| Compound | Symmetry | System | measured | Theory | Remark | Result |
|---|---|---|---|---|---|---|
| α-AlNaO₂ | - | +2.4% (0001) biaxial strain | - | PET-OMat-S (machine-learned potential) | - | atomic volume 10.2 A^3/atom |
| PtYSb | F4̄3m, No. 216 | -2% (001) biaxial strain | unstrained PtYSb (F-43m): volume 23.05 Å³/atom (diffraction) | GGA-PBEsol | - | atomic volume 22.7 A^3/atom |
| NbTa₃S₁₀ | Pm, No. 6 | - | - | GGA-PBE | - | formation enthalpy -0.63 eV per atom |
| Ni₆BSi₂ | P6̄2m, No. 189 | strained +1.5% in shear between [11̄00] and [112̄0] | - | AM05 | - | computed band gap 0.00 eV |
| PdRb₂Br₄ | P4/mmm, No. 123 | - | - | GGA-PBEsol | - | formation enthalpy -1.30 eV per atom |
| BaB₆ | Pm3̄m, No. 221 | - | - | r²SCAN | without LO-TO splitting | top zone-centre optical mode 1106 1/cm |
| SnRbBr₃ | Pm3̄m, No. 221 | - | - | PBE0 | - | computed band gap 2.14 eV |
| TaAlSr₄O₈ | C2/m, No. 12 | - | - | r²SCAN | - | formation enthalpy -3.25 eV per atom |
| matlockite-type SrFCl | - | -1.2% (001) biaxial strain | - | PET-MAD-S 1.6 (machine-learned potential) | - | total energy per atom referenced to zero strain 1.328 meV atom⁻¹; average in-plane stress (tensile positive) -0.905 GPa |
| Sn₄Ni₃Co | R3, No. 146 | - | - | LDA | - | density of states at the Fermi level 0.589 states/eV per atom |
| Ga5BN4Sb2 | P3m1 | - | - | LDA | doubtful: it includes the strain energy of another functional's geometry | formation enthalpy -0.27 eV per atom |
| LiAuPbN2 | P-4m2 | - | - | GGA-PBE | - | mean density of states in a window of roughly ±0.2 eV centred on EF 0.274 states/eV per atom |
| W2Mo2Se3Te5 | P3m1 | +2% uniaxial strain along [0001], other dimensions held | - | rev-vdW-DF2 | - | avg. NN distance rNN 2.659 Å; shortest bond length from Mo to its first coordination sphere 2.563 Å; longest Mo–neighbour distance in the first coordination sphere 2.727 Å |
| FeNaF₃ | Cmcm, No. 63 | ferromagnetic configuration | - | GGA-PBE | - | computed band gap 0.00 eV |
| Ru₅W₂Ta₃ | P2/m, No. 10 | +1% (001) biaxial strain | - | GGA-PBE | doubtful | total energy per atom referenced to zero strain 3.234 meV atom⁻¹ |
| Ag5FI4 | I4/mmm | - | - | GGA-PBEsol | - | formation enthalpy -0.35 eV per atom |
| AlBN₂ | R3m, No. 160 | -1% (0001) biaxial strain | - | SevenNet-l3i5 (machine-learned potential) | - | lowest Γ-point phonon frequency excluding acoustic modes (imaginary reported as negative) 279.1 1/cm |
| Sc5Al2N7 | C2/m | - | - | GGA-PBEsol | - | atomic volume 10.4 A^3/atom |
| In2Te3 | - | sheet, -2% biaxial strain in its plane | - | GGA-PBE | - | mean density of states in a window of roughly ±0.2 eV centred on EF 0.387 states/eV per atom |
| Mn₃CdTe₄ | R3m, No. 160 | +0.8% (0001) biaxial strain | - | GGA-PBE | - | lattice parameter a 4.598 Å; c lattice constant 44.03 Å; mass per unit volume 4.867 g cm⁻³; avg. NN distance rNN 2.769 Å; shortest bond length from Cd to its first coordination sphere 2.851 Å; longest Cd–neighbour distance in the first coordination sphere 2.867 Å |
| Ga3AlN4 | P-43m | - | - | GGA-PBEsol | - | atomic volume 11.1 A^3/atom |
| fluorite-type SnO₂ | Fm3̄m, No. 225 | - | SnO2 (P42/mnm): volume 11.91 Å³/atom (diffraction) | LDA | - | atomic volume 10.7 A^3/atom |
| TiHfO₄ | P4̄m2, No. 115 | - | - | GGA-PBE | - | computed lowest direct bandgap 2.412 eV |
| FeSbTe₄ | P2/m, No. 10 | - | - | GGA-PBE | - | mean density of states in a window of roughly ±0.2 eV centred on EF 0.564 states/eV per atom |